Simulation summary

When P3Sb [Pm] is calculated with DFT (LDA), the incompressibility is 56 GPa.

When δ1-molybdenum mononitride is calculated with DFT-r2SCAN, the incompressibility is 370 GPa. Measurements on MoN (δ, hexagonal) find a bulk modulus of 345 GPa.

When WTi3Si4 [Pmm2] is calculated with PET-OMAD-S (machine-learned potential), the incompressibility is 158 GPa.

We ran SevenNet-0 (machine-learned potential) on Nb2OC [Imm2] and found that its incompressibility is 254 GPa.

When W2MoCrN4 [P-3m1] is calculated with SevenNet-0 (machine-learned potential), the incompressibility is 385 GPa.

When RbF [F-43m] is calculated with DFT-PBE, the incompressibility is 18 GPa. In experiments on RbF (Fm-3m), the bulk modulus is 28 GPa (adiabatic).

We ran DFT-PBE on tetragonal rutile tin dioxide and found that its incompressibility is 171 GPa. Experimentally, it has a bulk modulus of 211.73 GPa (rutile, 298 K, isothermal, Hill average from single-crystal constants, ultrasonic pulse).

When cubic zirconia is calculated with DFT (LDA), the incompressibility is 283 GPa. In experiments on ZrO2 (cubic, Fm-3m), the bulk modulus is 239 GPa (film, nanostructure, nanocrystalline, 5-10 nm grains, stabilizer-free, derived from indentation, nanoindentation).

We ran PET-OMAD-S+D3(BJ) (machine-learned potential) on ordered Ge0.5Sn0.5S1.5Se0.5 [P3m1] and found that its incompressibility is 47 GPa.

When wurtzite lithium iodide is calculated with r²SCAN+D3(BJ), the incompressibility is 17 GPa. When LiI (Fm-3m) is measured, the bulk modulus is 16.8 GPa (piston volume).

When B4 magnesium oxide is calculated with DFT-PBEsol, the incompressibility is 114 GPa. Experiment gives MgO (Fm-3m) a bulk modulus of 162 GPa (300 K).

When lanthanum nitride (LaN) [Fm-3m] (using the InN cell parameters) is calculated with DFT-PBE, the incompressibility is 352 GPa. In the lab, LaN (rocksalt (B1), Fm-3m) shows a bulk modulus of 135 GPa (powder, 300 K, high-pressure XRD).

When rock-salt YAs [Fm-3m] is calculated with optB86b-vdW, the incompressibility is 81 GPa.

We ran PET-OMat-S (machine-learned potential) on manganese (Mn) [Fm-3m] and found that its incompressibility is 75 GPa. In the lab, Mn (I-43m) shows a bulk modulus of 124 GPa (compressibility).

We ran MACE-MPA-0 (machine-learned potential) on BP [F-43m] (on the lattice of BAs) and found that its incompressibility is 94 GPa. Measurements on unstrained BP (zinc blende, F-43m) find a bulk modulus of 173 GPa (elastic measurements).

We ran PET-OMat-S (machine-learned potential) on ordered HgS0.5Se0.5 [R-3m] and found that its incompressibility is 59 GPa.

We ran PET-OMat-S (machine-learned potential) on CrPdOSe [Cm] (remark: doubtful: it relaxed to a cell whose proportions differ from the given one's by over 8%) and found that its incompressibility is 97 GPa.

When ordered MnSe0.5Te0.5 [P-6m2] is calculated with PET-OMat-S (machine-learned potential), the incompressibility is 31 GPa.

We ran MACE-MPA-0 (machine-learned potential) on ScY2AlO6 [P-6m2] and found that its incompressibility is 150 GPa.

When SrBiO2Cl [Cmcm] is calculated with PET-MAD-S 1.6 (machine-learned potential), the incompressibility is 45 GPa.

When ordered AlP0.5As0.5 [R3m] is calculated with DFT-PBEsol, the incompressibility is 79 GPa.

When InAlCdO4 [R3m] is calculated with SevenNet-l3i5 (machine-learned potential), the incompressibility is 151 GPa.

We ran MACE-MPA-0 (machine-learned potential) on zirconium nitride (ZrN) [Fm-3m] (using the TiN cell parameters) and found that its incompressibility is 677 GPa. Experimentally, unstrained ZrN (cubic rocksalt, Fm-3m) has a bulk modulus of 249 GPa.

We ran MACE-MPA-0 (machine-learned potential) on δ-titanium hydride [Fm-3m] (remark: doubtful: the cell is unstable against strain in DFT) and found that its incompressibility is 162 GPa. Measurements on TiH2 (I4/mmm) find a bulk modulus of 142 GPa (powder, synchrotron X-ray diffraction to 90 GPa).